Computed values

HfGeSi₂O₈ (Pmmm) was studied in PET-OMAD-S (machine-learned potential), where its average volume per atom equals 9.5 Å^3/atom.

Within PW91, InGaNAs (P3m1) (+2.4% uniaxial strain along [11-20]) is found to have a DOS near E_F (about ±0.2 eV) of 0.118 states/eV per atom.

Within PET-OMat-S (machine-learned potential), TiW₃CN₃ (P3m1) (remark: without LO-TO splitting) is found to have a highest optical phonon frequency at Γ of 710 cm⁻¹.

Within DFT (r2SCAN), ZrTiS₃Se (P3m1) (remark: doubtful: it includes the strain energy of another functional's geometry) is found to have a heat of formation of -1.55 eV per atom.

Within PET-OMat-S (machine-learned potential), MgIn (P4/mmm) (biaxially strained by -2% in the (110) plane) (remark: doubtful: it relaxed to a cell whose proportions differ from the given one's by over 8%) is found to have a lowest q = 0 optical phonon frequency ν_opt (minus sign if imaginary) of 136.6 cm⁻¹.

Within optB88-vdW, LuTaO₄ (Cmmm) is found to have an average volume per atom of 13.0 Å^3/atom. Experiment gives LuTaO4 (P2/c) a volume of 11.92 Å³/atom (diffraction).

Within DFT-PBEsol, BaSrHf₂O₆ (Fm3̄m) is found to have a ρ_calc of 8.012 g/cm³, a mean distance to the closest neighbouring atom of 2.234 Å, an a of 8.253 Å and an average distance from the Hf site to its 6 nearest neighbors of 2.063 Å.

Within DFT-PBE, MgZnW₂O₈ (P2) (at 12 GPa) is found to have a distance from Zn to its farthest first-shell neighbor of 2.143 Å and a relative volume change of -7.096 %.

NdIr3B2 (P6/mmm) (-2.4% uniaxial strain along [11-20]) was studied in DFT-PBEsol (remark: doubtful: the cell may not be fully relaxed), where its average volume per atom equals 13.2 Å^3/atom.

Within DFT-PBEsol, TiS (P6₃/mmc) is found to have a heat of formation of -1.59 eV per atom. In the lab, it shows a formation enthalpy of -1.4093 eV/atom (NiAs type, 298 K).

brookite TiO2 (Pbca) was studied in DFT-PBE, where its ρ_calc equals 4.013 g/cm³, its mean distance to the closest neighbouring atom equals 1.891 Å, its a equals 5.180 Å, its length of lattice vector b equals 9.270 Å, its c equals 5.507 Å and its minimum pair distance r_min around Ti sites equals 1.870 Å. Experiment gives it a density of 4.14 g/cm³ (brookite, printed as specific gravity) and a = 9.19 Å (oP24, on the paper's own axes).

HfO₂ (P3₁21) was studied in DFT-PBEsol, where its effective mass of electrons equals 0.62 m₀.

HfTiPtSe₆ (P3m1) was studied in AM05 (remark: doubtful: it includes the strain energy of another functional's geometry), where its heat of formation equals -0.92 eV per atom.

Within DFT-PBEsol, Zn5S3SeTe (Imm2) is found to have an a of 3.938 Å, a length of lattice vector b of 3.938 Å, a c of 27.57 Å, a ρ_calc of 4.891 g/cm³ and a mean distance to the closest neighbouring atom of 2.384 Å.

Within HSE06@PBE, trigonal K₂GeF₆ (uniaxially strained by -0.75% along [0001]) is found to have a calculated min. direct gap of 8.476 eV.

TiGeO₄ (P2₁/c) (uniaxially strained by -1.5% along [100]) was studied in rev-vdW-DF2, where its average volume per atom equals 10.2 Å^3/atom.

Within DFT-PBEsol, ScIn2Al2N5 (R3m) is found to have a heat of formation of -0.85 eV per atom.

A two-dimensional (2D) nanosheet of MoSeTe (biaxial strain ε_∥ = -1.5%) was studied in rSCAN (remark: doubtful), where its conduction band minimum below the vacuum level equals 4.87 eV.

Within DFT-PBEsol, a two-dimensional (2D) nanosheet of LaI₂ (biaxial strain ε_∥ = +1.6%) is found to have a DOS near E_F (about ±0.2 eV) of 0.394 states/eV per atom, an energy relative to the unstrained structure of 5.525 meV/atom and a mean in-plane 2D stress (positive = tensile) of 1.089 N/m.

Co2PtNi (Pmmm) was studied in PET-OMat-S (machine-learned potential), where its average volume per atom equals 12.2 Å^3/atom.

Within WC, Co6Pd (C2/m) (-3% biaxial strain in the (100) plane) is found to have a DOS near E_F (about ±0.2 eV) of 1.044 states/eV per atom, a spin polarisation near the Fermi level of -69.04 % and a largest local spin magnetic moment μ_spin of 1.670 Bohr magnetons.

ZrPtS₄ (P2/m) (biaxially strained by -1% in the (100) plane) was studied in PET-MAD-S 1.6+D3(BJ) (machine-learned potential), where its energy relative to the unstrained structure equals 1.664 meV/atom and its average in-plane stress (tensile positive) equals -1.339 GPa.

TaNbS₈ (P422) ([100]–[001] shear strain: +1.2%) was studied in PET-MAD-S 1.6 (machine-learned potential), where its energy relative to the unstrained structure equals 0.394 meV/atom and its stress in shear equals 0.555 GPa.

Cs₂Ge₂Br₃I₃ (Pmmm) was studied in MACE-MPA-0 (machine-learned potential), where its average volume per atom equals 39.9 Å^3/atom.